Calculated properties

Q: What does r2SCAN+rVV10 give for Y₂C₂Sb (100) (space group C2/m)?
A: The surface energy per unit area is 0.8 J/m^2.

Task: estimate the r2SCAN meta-GGA result for BaSiN₂ (space group R3).
Answer: bulk modulus 106 GPa

Task: estimate the RPBE result for YThSi₂ (space group P2₁/m).
Answer: DFT-RPBE adsorption energy E_ads of N -1.42 eV

Task: estimate the r2SCAN meta-GGA result for HfV₂C₂ (011̄8) (space group R3̄m).
Answer: surface energy per unit area 2.2 J/m^2

Q: What does HSE06, as a correction to r2SCAN+rVV10 give for the (0001) surface of TlYS2 (space group R-3m)?
A: The ionization potential from the HSE06 hybrid functional is 4.16 eV and the EA (HSE06, most stable surface) is 2.17 eV.

Task: estimate the r2SCAN meta-GGA result for Cr₂MnC₂ (space group Pnma).
Answer: density ρ 6.76 g/cm3, decomposition energy (negative if stable) 34 meV/atom, E_coh 5.08 eV/atom and D(E_F) 0.52 per eV per atom

Q: What does r2SCAN meta-GGA give for HfTaNbC₃ (space group C2/m)?
A: The net magnetization is 0.0 μB per atom.

Task: estimate the r2SCAN meta-GGA result for Nb₂FeAl₃ (space group P6₃/mmc).
Answer: square root of the Fermi-surface average of v_F² 3.10 10⁵ m/s, plasma frequency along the a axis 2.40 eV, plasma frequency for light polarized along b 2.40 eV and ω_p,c 2.36 eV

Task: estimate the r2SCAN meta-GGA result for LaAcO3 (space group P3m1).
Answer: net magnetization 0.0 μB per atom

Q: What does r2SCAN meta-GGA give for Sc₃InHfN₅ (space group R3m)?
A: The density ρ is 7.10 g/cm3, the decomposition energy (negative if stable) is 84 meV/atom, the E_coh is 6.17 eV/atom and the D(E_F) is 0.09 per eV per atom.

Task: estimate the r2SCAN meta-GGA result for La₁₂AlGe₈Si₃ (space group Amm2).
Answer: cell volume per atom 27 Å³/atom

Task: estimate the r2SCAN meta-GGA result for BaCaZn (space group P4/nmm) (remark: the magnetic order is undecided).
Answer: net magnetization 0.0 μB per atom

Task: estimate the r2SCAN meta-GGA result for Hf₉C₄N₆ (space group P1̄).
Answer: density ρ 12.17 g/cm3, decomposition energy (negative if stable) 24 meV/atom, E_coh 7.71 eV/atom and D(E_F) 0.13 per eV per atom

Task: estimate the r2SCAN meta-GGA result for CaGa₄ (space group I4/mmm).
Answer: density ρ 5.34 g/cm3, decomposition energy (negative if stable) -25 meV/atom, E_coh 3.11 eV/atom and D(E_F) 0.15 per eV per atom

Q: What does r2SCAN meta-GGA give for AuTaWO₆ (space group C222₁)?
A: The cell volume per atom is 14 Å³/atom.

Task: estimate the r2SCAN meta-GGA result for HfPt₅Be (space group P4/mmm).
Answer: density ρ 18.36 g/cm3, E_coh 6.39 eV/atom and D(E_F) 0.517 per eV per atom

Q: What does r2SCAN+rVV10 give for CsHf6N8 (space group P-3m1)?
A: The formation energy is -1.8 eV/atom.

When LaTaO4 (P21/c) is measured, the electronic permittivity is 4.63 (monoclinic P21/c, ceramic, 300 K, infrared reflectivity fit).
Q: What does r2SCAN meta-GGA give for monoclinic LaTaO₄?
A: The ion-clamped dielectric constant (r²SCAN) is 4.72.

In experiments on Al2O3 (phase not stated), the electronic permittivity is 3.1 (from n squared).
Q: What does r2SCAN meta-GGA give for Rh2O3(II)-type Al₂O₃?
A: The ion-clamped dielectric constant (r²SCAN) is 3.18.

Task: estimate the r2SCAN meta-GGA result for τ-boride Hf₂Co₂₁B₆.
Answer: net magnetization 0.9 μB per atom

Q: What does r2SCAN meta-GGA give for Ra₂CeOsO₆ (space group Fm3̄m)?
A: The cell volume per atom is 16 Å³/atom.

Task: estimate the r2SCAN+U with 0 eV on W result for the (001) surface of monoclinic WO3 (space group P21/c) (on: cation, u: W 0).
Answer: adsorption energy of H₂O at a cation site -0.99 eV, adsorption energy of NH₃ at a cation site -1.29 eV and adsorption energy difference (H₂O minus NH₃) at a metal or metalloid cation site 0.30 eV

Task: estimate the r2SCAN+rVV10 result for Sr4Mg2Sb2S3 (space group P-3m1).
Answer: net magnetization 0.0 μB per atom

Task: estimate the r2SCAN meta-GGA result for MoNi₂₀Zn₂B₆ (111) (space group Fm3̄m) (remark: on (111), next to Ni).
Answer: DFT-r2SCAN reaction barrier for H₂O dissociation starting from the free molecule and clean surface 0.06 eV, activation barrier E_a for H₂O(ads) dissociation calculated with the r2SCAN functional 0.80 eV, H₂O dissociation TS energy (r2SCAN) 0.06 eV and r²SCAN co-adsorption energy of adjacent H₂O fragments -1.00 eV

Task: estimate the r2SCAN+U result for Na₂CoSiO₄ (space group Pc).
Answer: net magnetization 0.0 μB per atom

Task: estimate the r2SCAN meta-GGA result for delta′-LiAl₃.
Answer: bulk modulus 70 GPa

Task: estimate the r2SCAN meta-GGA result for Zr₃N₄ (001) (space group Pnma).
Answer: surface energy per unit area 1.3 J/m^2

Task: estimate the r2SCAN meta-GGA result for LaSc₂GaN₄ (space group I4̄2m).
Answer: density ρ 5.10 g/cm3 and E_coh 5.57 eV/atom

Task: estimate the HSE06+D3 result for Li₂MgSiTe₄ (space group I4̄).
Answer: cell volume per atom 28 Å³/atom

Task: estimate the r2SCAN meta-GGA result for KCuTiSe₂S (space group Cmcm).
Answer: formation energy -1.2 eV/atom

Task: estimate the HSE06 hybrid DFT result for Bi₁₆Ge₂Si₁₀O₄₉ (space group P1).
Answer: net magnetization 0.0 μB per atom

Experiment gives MoB (I41/amd) a volume of 10.23 Å³/atom (diffraction).
Task: estimate the r2SCAN meta-GGA result for beta-MoB (space group Cmcm).
Answer: cell volume per atom 10 Å³/atom